First-principles data

trigonal Ga3Se2S (#156), biaxially strained by +0.75% in the (0001) plane by HSE06+D3 => lattice constant a 3.731 Å, mean distance to the nearest neighbour 2.421 Å, shortest distance from Ga to its first shell of neighbours 2.371 Å, longest distance from Ga to its first shell of neighbours 2.454 Å
triclinic LaNa2BiS4 (#2), [001] axis strained uniaxially by -1% by DFT-r2SCAN => lattice constant a 8.211 Å, lattice constant b 8.263 Å, lattice constant c 9.084 Å, density 4.429 g/cm³, mean distance to the nearest neighbour 2.854 Å, shortest distance from Na to its first shell of neighbours 2.875 Å
Bi2Se3 (P31c) by DFT-r2SCAN => lattice constant a 9.762 Å, lattice constant c 7.468 Å, density 7.058 g/cm³, mean distance to the nearest neighbour 2.702 Å, shortest distance from Se to its first shell of neighbours 2.674 Å, longest distance from Se to its first shell of neighbours 3.076 Å; vs measured: Bi2Se3 (R-3m): density = 7.51 g/cm³ (298 K)
HfMo3Se2Te6 (P3m1) by r²SCAN+rVV10 => lattice constant a 3.570 Å, lattice constant c 27.79 Å, density 7.526 g/cm³, mean distance to the nearest neighbour 2.699 Å, shortest distance from Te to its first shell of neighbours 2.726 Å, longest distance from Te to its first shell of neighbours 2.869 Å
orthorhombic CaPb2Ti3O9 (#65), P = 4.5 GPa by DFT-HSE06 => lattice constant a 5.477 Å, lattice constant b 16.41 Å, lattice constant c 3.869 Å, density 7.087 g/cm³, mean distance to the nearest neighbour 2.087 Å, mean distance from the Ti site to its 6 nearest neighbours 1.935 Å
orthorhombic Hf2Ti2PdCu (#65) by DFT-r2SCAN => lattice constant a 4.342 Å, lattice constant b 11.15 Å, lattice constant c 4.301 Å, density 9.931 g/cm³, mean distance to the nearest neighbour 2.795 Å, shortest distance from Cu to its first shell of neighbours 2.799 Å
rhombohedral Ba3V2O8 (#166) by DFT-HSE06 => lattice constant a 5.809 Å, lattice constant c 21.24 Å, density 5.151 g/cm³, mean distance to the nearest neighbour 1.920 Å, shortest distance from V to its first shell of neighbours 1.686 Å, longest distance from V to its first shell of neighbours 1.709 Å; vs measured: a = 5.791, c = 21.321 Å (diffraction), density = 5.14 g/cm³ (hexagonal, 298 K)
orthorhombic WIrCo2 (#63), biaxially strained by +1.6% in the (010) plane by DFT-PBEsol => lattice constant a 5.377 Å, lattice constant b 8.844 Å, lattice constant c 4.217 Å, density 16.36 g/cm³, mean distance to the nearest neighbour 2.520 Å, shortest distance from W to its first shell of neighbours 2.519 Å
tetragonal Mg5PdIn2 (#139), biaxially strained by -1% in the (001) plane by DFT-r2SCAN => lattice constant a 6.144 Å, lattice constant c 8.446 Å, density 4.766 g/cm³, mean distance to the nearest neighbour 3.030 Å, shortest distance from Mg to its first shell of neighbours 3.030 Å, longest distance from Mg to its first shell of neighbours 3.072 Å
ZrTiSe4 (P2/m), -1% biaxial strain in the (001) plane by r²SCAN+D3(BJ) => lattice constant a 6.027 Å, lattice constant b 3.633 Å, lattice constant c 6.378 Å, density 5.410 g/cm³, mean distance to the nearest neighbour 2.585 Å, shortest distance from Zr to its first shell of neighbours 2.661 Å
tetragonal MnPd5Si (#123) by DFT-PBEsol => lattice constant a 3.892 Å, lattice constant c 6.749 Å, density 9.993 g/cm³, mean distance to the nearest neighbour 2.510 Å, shortest distance from Si to its first shell of neighbours 2.413 Å, longest distance from Si to its first shell of neighbours 2.413 Å
monoclinic CuIrCl6 (#12) by rev-vdW-DF2 => lattice constant a 6.224 Å, lattice constant b 9.977 Å, lattice constant c 6.187 Å, density 4.418 g/cm³, mean distance to the nearest neighbour 2.297 Å, β of the conventional cell 113.6 °
tetragonal CrNbF6 (#123), spin-unpolarized by DFT-r2SCAN => lattice constant a 3.971 Å, lattice constant c 7.808 Å, density 3.491 g/cm³, mean distance to the nearest neighbour 1.966 Å
hexagonal Zr5BSn3 (#193), [1-100] axis strained uniaxially by +0.5% by DFT-r2SCAN => lattice constant a 8.581 Å, lattice constant c 5.825 Å, density 7.381 g/cm³, mean distance to the nearest neighbour 2.721 Å, shortest distance from Sn to its first shell of neighbours 2.967 Å, longest distance from Sn to its first shell of neighbours 3.719 Å
orthorhombic GdY2Ag3In3 (#38), biaxially strained by +0.5% in the (001) plane by DFT-PBEsol => lattice constant a 4.029 Å, lattice constant b 13.33 Å, lattice constant c 7.622 Å, density 8.140 g/cm³, mean distance to the nearest neighbour 2.917 Å, shortest distance from In to its first shell of neighbours 2.810 Å
Cd2Hg3ZnS6 (Cm) by DFT-r2SCAN => lattice constant a 15.25 Å, lattice constant b 4.108 Å, lattice constant c 9.827 Å, density 6.067 g/cm³, mean distance to the nearest neighbour 2.484 Å, β of the conventional cell 105.4 °